First-principles data

Crystal & Symmetry & Case & Method & Remark & Result & measured \\
\hline
post-perovskite PtCaO$_3$ & - & - & PBEsol, quasi-harmonic to first order & - & mean linear thermal expansivity at room temperature calculated with the PBEsol functional 7.8 ppm/°C; DFT-PBEsol average linear TEC in the range 300–1000 K 9.3 ppm/°C; GGA-PBEsol mean Grüneisen coefficient at room temperature 1.34; thermal pressure coefficient αK_T at room temperature (PBEsol) 3.72 MPa/K & Grüneisen parameter = 1.16 (291 K, expansion and compression by neutron powder diffraction) \\
SrKI$_3$ & R3c & - & DFT (r2SCAN) & - & calculated density 3.48 g cm⁻³; E$_{compound}$ − E$_{competing}$ phases 18 meV atom⁻¹; cohesion energy 3.13 eV atom⁻¹ & - \\
NbYN$_2$ & I4$_1$/amd & - & DFT (r2SCAN) & - & shear modulus 132 GPa; modulus of elasticity in tension 334 GPa & - \\
Ag$_2$Ba & P6/mmm & - & DFT (r2SCAN) & - & ΔE$_f$ -0.3 eV atom⁻¹ & - \\
MgLu$_2$O$_4$ & Fd-3m & - & DFT (r2SCAN) & - & bulk modulus B 136 GPa & - \\
WCs$_2$O$_2$F$_4$ & Cm & - & hybrid DFT (HSE06) & - & calculated smallest direct band-gap energy E$_g$,dir 5.92 eV; calculated band gap with SOC 5.81 eV & - \\
Al$_3$CuOs & P3m1 & - & DFT (r2SCAN) & - & volume 15 Å³ per atom & - \\
ZnO & P6$_3$mc & - & DFT (r2SCAN) & - & lattice contribution to the thermal conductivity at room temperature, maximized over direction (Boltzmann equation, r2SCAN functional) 37.46 W/mK & - \\
In$_2$HgTe$_3$Se & P2$_1$2$_1$2$_1$ & - & r2SCAN+rVV10 & - & ΔE$_f$ -0.4 eV atom⁻¹ & - \\
V$_2$TaLa$_3$O$_9$ & P2$_1$/c & - & r2SCAN+U & - & calculated density 7.21 g cm⁻³; E$_{compound}$ − E$_{competing}$ phases -2 meV atom⁻¹ & - \\
Sc$_2$YON$_2$ & P3m1 & - & DFT (r2SCAN) & - & magnetic moment per atom 0.0 μB per atom & - \\
SnPtO$_3$ & R-3 & - & r2SCAN+rVV10 & - & shear modulus 23 GPa; modulus of elasticity in tension 59 GPa & - \\
orthorhombic WO2 & Pnma & - & r2SCAN+U & - & magnetic moment per atom 0.0 μB per atom & - \\
Zr4TaN7 & C2/m & - & hybrid DFT (HSE06) & - & magnetic moment per atom 0.0 μB per atom & - \\
BiDyPrO$_4$Cl & P4mm & - & hybrid DFT (HSE06) & - & volume 18 Å³ per atom & - \\
Ga$_2$OF$_4$ & P2$_1$/c & (10-2) facet & DFT (r2SCAN) & - & E$_{surf}$ 0.6 J m⁻² & - \\
Al$_2$AuCuTe$_4$ & I-42m & - & DFT (r2SCAN) & - & calculated band-gap energy 0.8 eV & - \\
Pd2CuSn & P4/mmm & - & DFT (r2SCAN) & - & width of the hyperbolic energy window 0.00 eV; chroma C* 5; L* 81; redness (a*) 0.00; b* 5; minimum plasma energy over polarizations 5.67 eV & - \\
Pb6SiO8 & P63mc & - & hybrid DFT (HSE06) & - & calculated smallest direct band-gap energy E$_g$,dir 3.36 eV & - \\
MgK$_6$Br$_8$ & Fm-3m & - & DFT (r2SCAN) & - & volume 37 Å³ per atom & - \\
IrRhS$_3$ & Pca2$_1$ & - & hybrid DFT (HSE06) & - & calculated smallest direct band-gap energy E$_g$,dir 1.16 eV & - \\
TiSnCl6 & R-3 & - & r2SCAN+rVV10 & - & calculated density 3.16 g cm⁻³; E$_{compound}$ − E$_{competing}$ phases 40 meV atom⁻¹; cohesion energy 3.63 eV atom⁻¹ & - \\
CuLiAsP$_3$ & P2$_1$ & temperature: 600, bands: hse06, carriers: holes, doping: 19 & AMSET without the carriers' screening of phonons (r2SCAN's bands fitted to HSE06's, with spin-orbit coupling) & - & AMSET thermopower at 600 K for 10¹⁹ cm⁻³ hole doping 474 uV/K; p-type PF_max (AMSET, 600 K) 60.7 μW/(cm K²); p-type PF_max (AMSET, best axis, 600 K) 77.0 μW/(cm K²); p-type power factor anisotropy at 600 K (AMSET, best-axis peak over worst-axis value at the same doping) 2.4; peak p-type ZT at 600 K with an assumed lattice thermal conductivity 1.93 & - \\
chernovite (YAsO$_4$) & - & - & hybrid DFT (HSE06) & - & calculated band-gap energy 6.1 eV & - \\
NiMg$_4$O$_5$ & P-3m1 & temperature: 300 & r2SCAN+U & without scattering by spins & directionally averaged isotopically pure lattice thermal conductivity κ$_{lat}$ at room temperature from the Boltzmann transport equation with r²SCAN+U 24.37 W/mK & - \\
RhSr$_2$ & I4/m & - & DFT (r2SCAN) & - & bulk modulus B 29 GPa & - \\
Zn$_5$Te$_4$Se & P3m1 & (10-10) facet & r2SCAN+rVV10 & - & E$_{surf}$ 0.4 J m⁻² & - \\
GaGeSbO6 & P42nm & - & DFT (r2SCAN) & - & shear modulus 124 GPa; modulus of elasticity in tension 315 GPa & - \\
HfZrO2S2 & P4mm & wavelength: 193 & HSE06 with independent particles, at long wavelengths & - & static refractive index (HSE06, independent-particle approximation) 2.78; zero-frequency IPA birefringence from the HSE06 band structure 0.061 & - \\
Mo$_3$WTa$_2$ & P4mm & - & DFT (r2SCAN) & - & calculated density 14.12 g cm⁻³; E$_{compound}$ − E$_{competing}$ phases 5 meV atom⁻¹; cohesion energy 6.94 eV atom⁻¹; N(E$_F$) 0.36 per eV per atom & - \\
NiHfSi & P-62m & - & hybrid DFT (HSE06) & - & calculated band-gap energy 0.0 eV & - \\
CaHgO2 & R-3m & - & DFT (r2SCAN) & - & shear modulus 17 GPa; modulus of elasticity in tension 47.4 GPa & - \\